DFT results

Formula  Space group  Case  Functional  Remark  Result  experiment
hexagonal Rb3As  -  +2% biaxial strain in the (0001) plane  GGA-PBE  without LO-TO splitting  highest-frequency Γ mode without LO–TO splitting 98 cm-1  -
hexagonal BN  -  started as P63/mmc  rev-vdW-DF2  -  bulk modulus B 139 GPa  bulk modulus = 25.6 GPa (hexagonal layered, AA' stacking)
Ge1 Mn1 Ni2  Fm-3m, cubic  on the lattice of MnNi2Sb  r²SCAN  -  largest atomic spin magnetic moment 3.933 μ_B  -
Al1 O3 Sc1  R3m, rhombohedral  -  GW (G₀W₀@PBE)  -  computed direct band gap 6.210 eV  -
ordered In0.5Sc0.5N  P3m1, trigonal  +2% uniaxial strain along [1-100], other dimensions held  GGA-PBEsol  doubtful  hole eff. mass (directional harmonic avg.) 0.574 m₀  -
orthorhombic Ta3N5  -  -1.6% biaxial strain in the (001) plane  GGA-PBE  -  volume 12.8 A^3/atom  unstrained Ta3N5 (Cmcm): volume = 12.82 Å³/atom (diffraction)
D022 NbAl3  I4/mmm  at 6 GPa  GGA-PBE  doubtful  ρ × λ parallel to the c axis 69.43 10⁻¹⁶ Ω m²  -
ZrTi3Si4  Pm  +0.75% biaxial strain in the (001) plane  LDA  -  computed VBM–CBM gap 0.00 eV  -